Calculations on Bi4P3Cl3 (C2/m) (-0.75% biaxial strain parallel to (001)) with PBE+D3(BJ) yield a volume of 24.8 Å³ per atom.
With PBEsol, we obtain for HfTi3CN (Amm2) (uniaxial [100] strain of -1%) a volume of 13.1 Å³ per atom.
With r²SCAN, we obtain for NaAuAs (P6_3/mmc) a volume of 22.7 Å³ per atom.
With PBEsol, we obtain for YNb (P-6m2) a lowest optical phonon at the zone centre (negative if imaginary) of 54.27 cm⁻¹.
Calculations on W2AlN (P6_3/mmc) (fixed Ti2AlN cell) with PBE yield a density of states at the Fermi level of 0.824 states/eV per atom.
With GFN1-xTB (tight binding), we obtain for wurtzite GaP a bulk modulus of 69 GPa. Measurements on GaP (F-43m) find a bulk modulus of 88.7 GPa.
With rigid-ion Morse (force field), we obtain for Sr3ZrTi2O9 (P-3m1) a shear modulus (Hill average) of 92.40 GPa, a Young's modulus (Hill average) of 234.7 GPa, an elastic constant C11 of 297.7 GPa, an elastic constant C12 of 110.1 GPa, an elastic constant C13 of 102.3 GPa and an elastic constant C33 of 307.3 GPa.
Calculations on In2PAs (P-4m2) with PBE+rVV10L yield a bulk modulus of 56 GPa.
Calculations on WRu2Co (P4/mmm) with PBEsol yield a density of 14.15 g/cm³, a mean distance to the nearest neighbour of 2.640 Å, a lattice constant a of 3.747 Å, a lattice constant c of 3.719 Å and a mean distance from the W site to its 12 nearest neighbours of 2.643 Å.
With optB88-vdW, we obtain for TiCoSi (Pnma) (+3% uniaxial strain along [010], other dimensions held) a calculated band gap of 0.00 eV.
With PBE, we obtain for LiGaAsCl (I212121) (+1% biaxial strain in the (010) plane) (remark: doubtful) a longest distance from Ga to its first shell of neighbours of 2.681 Å.
With PET-OMAD-S+D3(BJ) (machine-learned potential), we obtain for Hg6S2Se3Te (P3m1) (+2% biaxial strain in the (0001) plane) an energy relative to the unstrained cell of 5.542 meV/atom and a mean in-plane stress, positive in tension of 1.585 GPa.